Simulation summary

Formula; Symmetry; Case; Functional; Remark; Result; measured
AgLaRb2I6; P-3m1, No. 164; -; r2SCAN; -; volume 45.1 Å³ per atom; -
Al2SeS; Pmn2_1, No. 31; -; r2SCAN; doubtful; mean electron effective mass 1.35 electron masses; -
HgSe; P4_2/mnm, No. 136; -; vdW-DF3-opt2; -; volume 31.5 Å³ per atom; HgSe (F-43m): volume 28.15 Å³/atom (diffraction)
GaRbBrCl2; P1, No. 1; -; LDA; doubtful: it includes the strain energy of another functional's geometry; formation energy -1.55 eV per atom; -
InCuSe2; P3m1, No. 156; -; PBEsol; -; formation energy -0.35 eV per atom; InCuSe2 (I-42d): formation enthalpy -200 kJ/mol
AlCu2Ba; R-3m, No. 166; [0001] axis strained uniaxially by +2.25%; PET-MAD-S 1.6 (machine-learned potential); -; lowest optical phonon at the zone centre (negative if imaginary) 50.59 cm⁻¹; -
Be5HgS3Se3; P3m1, No. 156; -; PBEsol; -; "hole mass (harmonic mean over directions) 0.665 m_e; shear modulus (Hill average) 45.29 GPa; Young's modulus (Hill average) 114.0 GPa; elastic constant C11 138.7 GPa; elastic constant C12 44.32 GPa"; -
Ga3BP4; R3m, No. 160; -; GFN1-xTB (tight binding); -; "shear modulus (Hill average) 40.18 GPa; Young's modulus (Hill average) 103.8 GPa; elastic constant C11 132.2 GPa; elastic constant C12 62.34 GPa; elastic constant C13 46.25 GPa; elastic constant C33 174.2 GPa"; -
Pb4SSe2Te; R3m, No. 160; -1.5% (11-20) biaxial strain; PBEsol; -; "energy relative to the unstrained cell 4.120 meV/atom; mean in-plane stress, positive in tension -1.564 GPa"; -
Ga2SbS4; I4/m; +0.8% biaxial strain in the (001) plane; r2SCAN; -; lowest optical phonon at the zone centre (negative if imaginary) -39.47 cm⁻¹; -
Zn3Be2S4Te; R3m, No. 160; -; r2SCAN; -; hole mass (harmonic mean over directions) 0.369 m_e; -
orthorhombic TaLaO4; -; [010] axis strained uniaxially by -1%; SevenNet-0 (machine-learned potential); -; "energy relative to the unstrained cell 0.415 meV/atom; uniaxial stress, positive in tension -0.948 GPa"; -
GaCd2CuSe4; I-4, No. 82; -1.2% (110) biaxial strain; DD-r2SCANH; -; theoretical band gap 1.26 eV; -
r-BN; R3m, No. 160; -; GFN1-xTB (tight binding); -; volume 9.2 Å³ per atom; BN (F-43m): volume 5.91 Å³/atom (diffraction)
AgHf2; I4/mmm, No. 139; lattice parameters set to Ti2Ag values; PBEsol; -; theoretical band gap 0.00 eV; -
Lu2S2Se; Immm, No. 71; -; r2SCAN; without LO-TO splitting; highest zone-center phonon frequency 323 cm⁻¹; -
IrSrLiH6; F-43m, No. 216; -; mBEEF; -; mean electron effective mass 0.55 electron masses; -
MnFeCaP2; I-4m2, No. 119; -; RPA@PBEsol; doubtful: it includes the strain energy of another functional's geometry; formation energy -0.73 eV per atom; -
Zr2CaSrN4; P4mm, No. 99; lattice parameters set to SrCaTi2N4 values; PBEsol; without LO-TO splitting; highest zone-center phonon frequency 888 cm⁻¹; -
GeI2; R-3m; -; LDA; -; volume 33.9 Å³ per atom; GeI2 (P-6m2): volume 32.94 Å³/atom (diffraction)
Ta2Si; P-3m1, No. 164; -2% (10-10) biaxial strain; HISS; -; lowest optical phonon at the zone centre (negative if imaginary) 127.0 cm⁻¹; -
Nb3Sc4Se; Cmmm, No. 65; -; HSE06; without LO-TO splitting; highest zone-center phonon frequency 299 cm⁻¹; -
Ti2ZrS3Se3; P3m1, No. 156; -; rVV10; -; "elastic constant C33 42.62 GPa; elastic constant C44 11.49 GPa; Poisson's ratio (Hill average) 0.247"; -
Nb3C2As; P6_3/mmc, No. 194; -; HSE06; -; theoretical band gap 0.00 eV; -